Computed values

With MACE-MPA-0 (a learned potential that was trained on PBE), at its own relaxed structure and not DFT's, we obtain for mercurous fluoride (HgF) (I4/mmm) a formation energy of -1.19 eV atom⁻¹. When HgF (I4/mmm) is measured, the formation enthalpy is -246.2 kJ/mol (298 K).
Calculations on witherite (barium carbonate) with PBE0 yield a calculated E_gap of 7.05 eV.
With HSE06 with spin-orbit coupling, we obtain for alpha-lithium oxide (at the r²SCAN equilibrium geometry) a calculated smallest direct band-gap energy Eg,dir of 7.15 eV.
With PBE, we obtain for copper(II) metaarsenite (CuAs₂O₄) (P4₂/mbc) a formation energy of -0.99 eV atom⁻¹.
Calculations on rubidium-intercalated graphite (RbC₈) with r²SCAN+D3 yield a formation energy of -0.04 eV atom⁻¹. In experiments on it, the formation enthalpy is -0.0559 eV/atom (298 K).
Calculations on ScSI (Pmmn) (on the r2SCAN+rVV10 structure) with TASK yield a calculated smallest direct band-gap energy Eg,dir of 2.50 eV.
With r2SCAN, we obtain for wüstite (iron(II) oxide) a spin contribution to the Fe magnetic moment of 3.47 μB. When it is measured, the ordered moment is 4.03 μB (for Fe, for the composition Fe₀.₉₉O, at 8 K, by neutron diffraction, on a powder).
With r²SCAN0, we obtain for Li (Im-3m) an atomic volume of 21.2 Å^3/atom. In experiments on it, the volume is 21.05 Å³/atom (20 K, diffraction).
Calculations on cubic rubidium borohydride (F4̄3m) with HSE06 yield a calculated smallest direct band-gap energy Eg,dir of 7.47 eV.
With r²SCAN+rVV10, we obtain for GdAg₂ (I4/mmm) an atomic volume of 21.3 Å^3/atom. Measurements on it find a volume of 21.84 Å³/atom (diffraction).
With BEEF-vdW, with its ensemble's spread, we obtain for Co₂TiGa (Fm3̄m) a formation energy of -0.48 eV atom⁻¹. In experiments on Co2TiGa (Fm-3m), the formation enthalpy is -217 kJ/mol (give or take 0.027, at 298 K, by direct synthesis calorimetry).
With B3LYP, we obtain for calcium hexaboride (CaB₆) (Pm3̄m) a formation energy of -0.50 eV atom⁻¹. As measured, CaB6 (Pm-3m) has a formation enthalpy of -28.6 kcal/mol (298 K).
With r²SCAN+D4, we obtain for NaV₂O₄ (C2/c) a net magnetization of 0.43 μB per atom.
With r²SCAN+D3, we obtain for tetragonal titanium beryllide an atomic volume of 8.3 Å^3/atom.
Calculations on defect chalcopyrite cadmium thiogallate with r²SCAN0 yield a cell length a of 5.589 Å and a cell parameter along the c axis of 10.172 Å. When it is measured, a = 5.577, c = 10.08 Å (defect chalcopyrite, 298 K).
With B3LYP, we obtain for spinel Yb₂CdS₄ a calculated smallest direct band-gap energy Eg,dir of 1.81 eV. In the lab, it shows a band gap of 2.5 eV (spinel).
Calculations on platinum manganese (MnPt) (P4/mmm) with revPBE+D3 yield an atomic volume of 14.0 Å^3/atom. In experiments on it, the volume is 14.66 Å³/atom (diffraction).
Calculations on geikielite (magnesium titanate) (R3̄) with r²SCAN+D3 yield a K0 of 184 GPa. In experiments on MgTiO3 (R-3), the bulk modulus is 161 GPa (single crystal, high-pressure single-crystal X-ray diffraction).
Calculations on B2 cesium iodide with vdW-DF3-opt2 yield an atomic volume of 45.9 Å^3/atom. Experiment gives it a volume of 47.62 Å³/atom (diffraction).
With r²SCAN+D4, we obtain for manganese orthosilicate (Mn₂SiO₄) (Pnma) a formation energy of -2.47 eV atom⁻¹. In experiments on it, the formation enthalpy is -1731.5 kJ/mol, or -2.5637 eV/atom (tephroite, 298.15 K).
Calculations on K2FeGe3Se8 (P21) with r²SCAN+rVV10 yield an atomization energy per atom of 3.54 eV atom⁻¹.
With revPBE, we obtain for Bi₁₂GeO₂₀ (I23) a rigidity modulus μ of the isotropic aggregate of 20.5 GPa, an orientation-averaged Young's modulus of 52.7 GPa, a Poisson's ratio of a randomly oriented polycrystal of 0.289, a single-crystal elastic constant C11 of 86.3 GPa, a single-crystal elastic constant C12 of 19.4 GPa and a single-crystal elastic constant C13 of 19.4 GPa. In the lab, it shows a shear modulus of 32 GPa, a Young's modulus of 82 GPa, a Poisson's ratio of 0.28, a C11 of 128 GPa (single crystal, 300 K) and a C12 of 30.5 GPa (single crystal, 300 K).
Calculations on 2H-tin disulfide (at the r2SCAN+rVV10 geometry) with QSGW with the vertex yield a calculated smallest direct band-gap energy Eg,dir of 3.10 eV. Measurements on it find a smallest direct gap of 2.88 eV (optical measurement).
With PBEsol, we obtain for cubic Laves phase LuFe₂ a net magnetization of 0.92 μB per atom. Measurements on it find a saturation moment per atom of 0.99 μB (C15).
With r2SCAN, we obtain for Er3Al5O12 (Ia-3d) an atomic volume of 10.6 Å^3/atom. Experiment gives Er3Al5O12 (Ia-3d) a volume of 10.78 Å³/atom (293 K, diffraction).
With optB88-vdW, we obtain for zinc-blende CdTe (F-43m) a formation energy of -0.41 eV atom⁻¹. Experiment gives it a formation enthalpy of -24.3 kcal/mol (298 K).
Calculations on alpha-ThSi2-type lanthanum disilicide with PBE0 yield an atomic volume of 21.7 Å^3/atom.
With RPBE, we obtain for baryte (barium sulfate) (remark: of the electrons alone, at long wavelengths) a refractive index (RI) of 1.64 and a Δn of 0.0123. As measured, it has a refractive index of 1.637 (barite, at 589 nm, mean index) and a size of the birefringence of 0.012 (barytes, at 589 nm, gamma minus alpha).
Calculations on 7M weberite calcium pyrotantalate with PBE yield an ε∞ of 4.64.
With DD-r²SCANH with spin-orbit coupling, we obtain for trigonal cesium antimony chloride (P321) (at the r2SCAN+rVV10 geometry) a calculated E_gap of 3.58 eV. Experimentally, it has an optical gap of 2.86 eV (single crystal, 295 K, UV-vis absorption edge).
With PBE0, we obtain for K2SO4 (Pnma) a cell length a of 7.519 Å, a b of 5.821 Å and a cell parameter along the c axis of 10.165 Å. Experiment gives K2SO4 (Pnma) a = 7.429, b = 5.73, c = 10.01 Å (100 K, diffraction, on the paper's own axes).
Calculations on LiYbW₂O₈ (P2/c) with PBE+D3 yield a net magnetization of 0.08 μB per atom.